Calculated properties

ZnSe, (110) surface slab, around 12 angstroms thick, outermost selenium swapped out for tellurium | HSE06 | calculated band gap: 2.27 eV
rhombohedral In3Te4 (space group R-3m) | PBE+D3(BJ) | lattice constant a: 4.281 Å | lattice constant c: 39.76 Å | density: 6.747 g/cm³ | mean distance to the nearest neighbour: 2.948 Å | mean spacing of the layers: 13.25 Å; vs expt.: a = 4.27, c = 40.9 Å (hR7)
double perovskite Ba2ZnMoO6, (110) face, slab thickness = 5.8 Å | r²SCAN | electron affinity: 3.10 eV
monoclinic Hf3ZrS5Se3 (space group Pm), neutral sulfur vacancy defect (Vac_S) (site 4 of 5), 24-atom cell, chemical potentials of the pure elements | MACE-MPA-0+D3(BJ) (machine-learned potential) | formation energy: 3.78 eV
t-HfO2, substitutional zirconium impurity at the hafnium site (Zr_Hf), 1 out of 8 | PET-OMat-S (machine-learned potential) | substitution energy: 0.27 eV
beta-Nb2N, (10-10) face, slab thickness = 18.2 Å | r²SCAN | density of states within about 0.2 eV of the Fermi level: 0.525 states/eV per atom
rhombohedral In2Te3 (space group R-3m), isolated sheet, 1 ML | PBEsol | density of states within about 0.2 eV of the Fermi level: 0.403 states/eV per atom
orthorhombic HfTiSi4 (space group Amm2) | PET-OMAD-S (machine-learned potential) | shear modulus (Hill average): 94.18 GPa | Young's modulus (Hill average): 228.5 GPa
Zn2SO (space group P3m1) | MACE-MPA-0 (machine-learned potential) (remark: doubtful: the cell and its end members may not have kept one structure) | energy of mixing from ZnO and ZnS in the P63mc structure: 137.3 meV/atom
arsenopyrite FeAsS | PBEsol | volume: 13.9 Å³/atom; vs expt.: volume 14.62 Å³/atom (diffraction)
MnP-type PtSi | PW91 | volume: 15.6 Å³/atom; vs expt.: volume 14.95 Å³/atom (diffraction)
GaAl2N3 (space group P3m1) | HSE06 | calculated widest gap near the Fermi level: 4.276 eV | calculated gap between filled and empty levels: 4.276 eV; vs expt.: GaAl2N3 (alloy, P63mc): band gap 4.87 eV (film, optical transmittance and reflectance)